compound, symmetry, system, method, remark, calculated direct band gap [eV], expt.
GaAl3N4, P-43m, +0.75% biaxial strain in the (111) plane, r2SCAN, -, 3.924, "Al0.75Ga0.25N (alloy, wurtzite, P63mc): band gap 5.25 eV (film, 300 K, deep-UV photoluminescence)"
BiGaF₆, No. 148, constrained to the BiInF₆ lattice, HSE06, "doubtful: a control may not isolate what it is meant to, or may not be quite as described", 6.464, -
stibnite Sb₂S₃, -, +3% isotropic strain within the (001) plane, TASK, -, 1.884, "unstrained Sb2S3 (Pnma): smallest direct gap 1.72 eV (single crystal, direct, optical absorption)"
Pb₄STe₃, No. 12, uniaxial strain ∥ [010]: -1.5%, r2SCAN0, -, 1.899, -
CaYAsS, No. 160, -, revPBE0, -, 2.513, -
Zn2GaAl3O8, R-3m, "+2.4% biaxial strain in the (0001) plane, other dimensions held", r2SCAN, -, 3.933, -
BeZn₃Te₄, No. 156, -, vdW-DF3-opt2, -, 1.444, -
Al₂BPAs₂, No. 156, -, SCAN+rVV10, -, 0.684, -
Na₂SnO₃, No. 15, -, DD-RSH-CAM, -, 5.922, -
HgCdC₄N₄S₄, No. 82, constrained to the HgZnC₄N₄S₄ lattice, HSE06, -, 3.758, unstrained HgCdC4N4S4 (I-4): band gap 3.27 eV
Cd₂Zn₂STe₃, No. 156, -, r2SCAN, -, 0.478, -
Mg₂CdTe₃, No. 36, -, SOGGA11-X, -, 4.311, -
Mg₃V₂O₈, No. 64, -, HSE06, -, 5.108, "optical gap 3.85 eV (fundamental absorption boundary, optical absorption)"
HgZnS2, R3m, -, r2SCAN0, -, 2.101, -
hexagonal Mg₃BN₃, -, -, PBEsol, -, 1.305, -
CsLiI₂, No. 129, uniaxial strain ∥ [001]: -1.5%, M06, -, 5.347, -